Simulation summary

PET-OMat-S (machine-learned potential) run on tetragonal V₆WMn (P4/mmm, no. 123) finished: atomic volume = 13.4 A^3/atom
DFT-PBEsol run on Sr2FeRuO6 (Fm-3m) (remark: doubtful) finished: atomic volume = 11.6 A^3/atom
MACE-MPA-0 (machine-learned potential) run on Ca3Cu6As3SbP2 (P31m) finished: atomic volume = 19.7 A^3/atom
DFT-PBEsol run on tetragonal Cs₄Rb₄TeSe₃ (I4mm, no. 107) finished: atomic volume = 46.6 A^3/atom
DFT-PBEsol run on Zr4Ni4LiAg (P4/m) finished: atomic volume = 16.2 A^3/atom
DFT-r2SCAN run on trigonal MgCd₃S₃Se (P3m1, no. 156) finished: atomic volume = 25.6 A^3/atom
DFT-PBEsol run on tetragonal EuZnSbF (P4/nmm, no. 129) finished: atomic volume = 20.3 A^3/atom
EAM (force field) run on orthorhombic Ta₅Co (Cmmm, no. 65) finished: atomic volume = 16.9 A^3/atom
DFT-PBEsol run on orthorhombic HfSnGe₂O₈ (Imm2, no. 44) finished: atomic volume = 10.9 A^3/atom
DFT-r2SCAN run on orthorhombic MgZnNa₄Si₂Se₈ (Amm2, no. 38) finished: atomic volume = 26.6 A^3/atom
DFT-r2SCAN run on monoclinic CrAs₂ (C2/m, no. 12) finished: atomic volume = 15.1 A^3/atom
DFT-r2SCAN run on orthorhombic BaO₃ (Aea2, no. 41) finished: atomic volume = 16.8 A^3/atom
r2SCAN+D3(BJ)-ATM run on orthorhombic SrSeO₄ (Cmcm, no. 63) finished: atomic volume = 15.6 A^3/atom [experiment: SrSeO4 (P21/c): volume = 14.52 Å³/atom (diffraction)]
SevenNet-0 (machine-learned potential) run on Sc3Pd2 (P4/mmm) finished: atomic volume = 19.5 A^3/atom
SevenNet-0 (machine-learned potential) run on trigonal CaRu₂S₆ (P3̄1m, no. 162) finished: atomic volume = 18.9 A^3/atom
DFT-PBEsol run on monoclinic MgCdAgInS₄ (Cm, no. 8) finished: atomic volume = 23.7 A^3/atom